Computed values

PET-OMat-S+D3(BJ) (machine-learned potential) predicts that ordered Sc₀.₂₅In₀.₂₅Al₀.₅N [R3̄m] (2.5 GPa) has an average κL at room temperature of 13.30 W/mK, a phonon thermal conductivity perpendicular to the c-axis at room temperature of 14.97 W/mK, a c-axis lattice thermal conductivity at room temperature of 9.964 W/mK and an isotopically pure lattice thermal conductivity κ_pure at room temperature, averaged over x, y and z of 13.31 W/mK.
PET-OMAD-S (machine-learned potential) gives In₂BP₃ [I4̄m2] ((001) in-plane biaxial strain of -1.2%) an average κL at room temperature of 13.97 W/mK, a phonon thermal conductivity perpendicular to the c-axis at room temperature of 16.70 W/mK and an isotopically pure lattice thermal conductivity κ_pure at room temperature, averaged over x, y and z of 14.08 W/mK.
PET-OMat-S (machine-learned potential) predicts that cristobalite-type PNO [I2₁2₁2₁] has an average κL at room temperature of 47.67 W/mK and an isotopically pure lattice thermal conductivity κ_pure at room temperature, averaged over x, y and z of 47.73 W/mK.
r²SCAN gives Mg2Zn3O5 [I-4m2] (at 6 GPa) an average κL at room temperature of 28.59 W/mK, a phonon thermal conductivity perpendicular to the c-axis at room temperature of 34.21 W/mK and an isotopically pure lattice thermal conductivity κ_pure at room temperature, averaged over x, y and z of 30.90 W/mK.
r²SCAN gives CdAs2 [I4122] an average κL at room temperature of 3.524 W/mK, a phonon thermal conductivity perpendicular to the c-axis at room temperature of 2.715 W/mK, a c-axis lattice thermal conductivity at room temperature of 5.142 W/mK and an isotopically pure lattice thermal conductivity κ_pure at room temperature, averaged over x, y and z of 3.549 W/mK.
PET-OMat-S (machine-learned potential) gives chalcopyrite BeSiN₂ (7.5 GPa) an average κL at room temperature of 193.8 W/mK, a phonon thermal conductivity perpendicular to the c-axis at room temperature of 185.9 W/mK, a c-axis lattice thermal conductivity at room temperature of 209.7 W/mK and an isotopically pure lattice thermal conductivity κ_pure at room temperature, averaged over x, y and z of 203.5 W/mK.
PET-OMat-S (machine-learned potential) predicts that diamond (C) has an average κL at room temperature of 2237 W/mK and an isotopically pure lattice thermal conductivity κ_pure at room temperature, averaged over x, y and z of 3180 W/mK. Experimentally, it has a thermal conductivity of 2400 W/(m K) (single crystal, 295 K).
r²SCAN predicts that GaSc₃LaN₅ [R3m] (remark: doubtful) has an average κL at room temperature of 2.050 W/mK, a c-axis lattice thermal conductivity at room temperature of 1.485 W/mK and an isotopically pure lattice thermal conductivity κ_pure at room temperature, averaged over x, y and z of 2.051 W/mK.